Calculated properties

According to PBEsol, La4FeSb2S10 (space group Pbcm) has a volume of 21.4 Å³ per atom. Experiment gives it a volume of 22.43 Å³/atom (293 K, diffraction).

According to r²SCAN+D4, Ni3P (space group I-4) has a volume of 10.5 Å³ per atom. As measured, it has a volume of 10.98 Å³/atom (diffraction).

At the revTPSS level, Hg₃Se₂Br₂ (space group C2/m, monoclinic) shows a volume of 30.2 Å³ per atom. Experiment gives it a volume of 28.79 Å³/atom (diffraction).

According to B3LYP, klockmannite cupric selenide (space group P6₃/mmc, hexagonal) has a volume of 21.5 Å³ per atom. Measurements on CuSe (P63/mmc) find a volume of 19.31 Å³/atom (diffraction).

At the revPBE level, orthorhombic barium diiodide (space group Pnma, orthorhombic) shows a volume of 47.9 Å³ per atom. In experiments on it, the volume is 42.18 Å³/atom (diffraction).

At the optB88-vdW level, monoclinic HfO2 (space group P21/c) shows a volume of 11.7 Å³ per atom. When it is measured, the volume is 11.53 Å³/atom (diffraction).

According to AM05, USi2 (space group I41/amd) has a volume of 17.1 Å³ per atom. Experiment gives USi2 (I41/amd) a volume of 18.14 Å³/atom (diffraction).

At the PBEsol level, uranium diarsenide (space group P4/nmm, tetragonal) shows a volume of 20.2 Å³ per atom. Experimentally, UAs2 (P4/nmm) has a volume of 21.15 Å³/atom (diffraction).

At the LAK level, fluorite cadmium difluoride (space group Fm-3m, cubic) shows a volume of 13.4 Å³ per atom. As measured, CdF2 (Fm-3m) has a volume of 13.03 Å³/atom (diffraction).

According to rev-vdW-DF2, KIn(TeO₃)₂ (space group Pnma, orthorhombic) has a volume of 16.0 Å³ per atom. Measurements on KIn(TeO3)2 (Pnma) find a volume of 16.01 Å³/atom (298 K, diffraction).

According to HSE06, Ba₄Ga₄SnSe₁₂ (barium gallium tin selenide) (space group P-42₁c, tetragonal) has a volume of 29.7 Å³ per atom. In experiments on it, the volume is 28.69 Å³/atom (153 K, diffraction).

According to PBEsol, goslarite (ZnSO₄·7H₂O) has a volume of 8.7 Å³ per atom.

According to LAK, magnetoplumbite (lead hexaferrite) has a volume of 11.1 Å³ per atom. Experiment gives PbFe12O19 (P63/mmc) a volume of 10.44 Å³/atom (diffraction).

According to r²SCAN+rVV10, Heusler Ru₂MnSi (space group Fm-3m, cubic) has a volume of 12.6 Å³ per atom.

At the PBE0 level, cuprous azide (space group I4₁/a, tetragonal) shows a volume of 18.2 Å³ per atom.

According to BLYP, intermetallic MnPd (space group Pm-3m, cubic) has a volume of 15.4 Å³ per atom. Measurements on it find a volume of 15.63 Å³/atom (diffraction).